Computed values

GW (G0W0@r2SCAN) predicts that triclinic ScPS4 (P-1, triclinic) has a calculated E_g (direct) of 3.49 eV, a Z(VBM) of 0.76 and a QP renormalization factor Z_CBM of 0.76.
HSE06 hybrid DFT gives triclinic C10H12Br4CoN2 (P-1, triclinic) a calculated E_g (direct) of 3.58 eV.
HSE06 hybrid DFT gives monoclinic K2Si2O5 (Cc, monoclinic) a calculated E_g (direct) of 6.17 eV and a calculated fundamental gap including spin–orbit effects of 6.17 eV.
HSE06 hybrid DFT predicts that monoclinic Ba2MgAl2Sb4 (C2/m, monoclinic) has a calculated E_g (direct) of 0.63 eV, a calculated fundamental gap including spin–orbit effects of 0.27 eV and a calculated SOC-corrected minimum direct gap of 0.55 eV.
HSE06 hybrid DFT predicts that trigonal Nd2ONBr (P3m1, trigonal) (remark: 4f levels left out) has a calculated E_g (direct) of 3.46 eV.
HSE06 hybrid DFT gives monoclinic MgMnV2O6 (Cm, monoclinic) a calculated E_g (direct) of 2.50 eV.
HSE06 hybrid DFT predicts that cubic NaCu3VS4 (P-43m, cubic) has a calculated E_g (direct) of 1.43 eV.
HSE06 hybrid DFT gives triclinic Rb2FeBr4 (P-1, triclinic) a calculated E_g (direct) of 3.58 eV.
HSE06 hybrid DFT gives K3LuP2 (Ibam) a calculated E_g (direct) of 1.78 eV and a calculated fundamental gap including spin–orbit effects of 1.77 eV.
r2SCAN+U gives orthorhombic V3P6O20 (C2221, orthorhombic) a calculated E_g (direct) of 0.63 eV.
HSE06 hybrid DFT gives tetragonal RbKMgCl4 (I4mm, tetragonal) a calculated E_g (direct) of 6.60 eV and a calculated fundamental gap including spin–orbit effects of 6.36 eV.
HSE06 hybrid DFT gives monoclinic PbMnInCl5 (C2/c, monoclinic) a calculated E_g (direct) of 4.16 eV and a calculated fundamental gap including spin–orbit effects of 3.67 eV.
HSE06 hybrid DFT gives layered perovskite Li2SrTa2O7 (I4/mmm, tetragonal) a calculated E_g (direct) of 4.16 eV, a calculated fundamental gap including spin–orbit effects of 3.68 eV and a calculated SOC-corrected minimum direct gap of 4.09 eV. When it is measured, the band gap is 3.9 eV (powder, diffuse reflectance). When Li2SrTa2O7 (Cmcm) is measured, the optical gap is 3.9 eV (roughly, at an unstated temperature, by diffuse reflectance, on a powder).
HSE06 hybrid DFT predicts that Na2LiPt2O6 (C2/m) has a calculated E_g (direct) of 0.24 eV.
HSE06 hybrid DFT gives orthorhombic KTl2F7 (Cmmm, orthorhombic) a calculated E_g (direct) of 4.09 eV, a calculated fundamental gap including spin–orbit effects of 3.93 eV and a calculated SOC-corrected minimum direct gap of 4.09 eV.
GW (G0W0@r2SCAN) gives monoclinic InSbS (C2/m, monoclinic) a calculated E_g (direct) of 2.08 eV, a Z(VBM) of 0.77, a QP renormalization factor Z_CBM of 0.79, a calculated fundamental gap including spin–orbit effects of 1.59 eV and a calculated SOC-corrected minimum direct gap of 1.95 eV.
HSE06 hybrid DFT predicts that NiMn(OH)2Cl2 (P3m1) has a calculated E_g (direct) of 3.68 eV.
HSE06 hybrid DFT gives orthorhombic Gd3BiO4Cl4 (Amm2, orthorhombic) a calculated E_g (direct) of 5.34 eV and a calculated fundamental gap including spin–orbit effects of 4.94 eV.
HSE06 hybrid DFT gives triclinic MgCoP2O7 (P-1, triclinic) a calculated E_g (direct) of 4.95 eV.
HSE06 hybrid DFT predicts that Sr3O(CO4) (I4/mcm) has a calculated E_g (direct) of 6.60 eV and a calculated fundamental gap including spin–orbit effects of 6.58 eV.
HSE06 hybrid DFT gives monoclinic Rb2Y2PaS6 (C2/m, monoclinic) a calculated E_g (direct) of 1.99 eV.
HSE06 hybrid DFT gives rhombohedral Ba2SmBiO6 (R-3, rhombohedral) (remark: 4f levels left out) a calculated E_g (direct) of 3.76 eV, a calculated fundamental gap including spin–orbit effects of 3.73 eV and a calculated SOC-corrected minimum direct gap of 3.78 eV.
HSE06 hybrid DFT gives monoclinic SnTa2O6 (C2/c, monoclinic) a calculated E_g (direct) of 3.09 eV, a calculated fundamental gap including spin–orbit effects of 3.03 eV and a calculated SOC-corrected minimum direct gap of 3.05 eV.
r2SCAN+U gives monoclinic Cd2NiPaO6 (C2/m, monoclinic) a calculated E_g (direct) of 0.89 eV and a calculated fundamental gap including spin–orbit effects of 0.66 eV.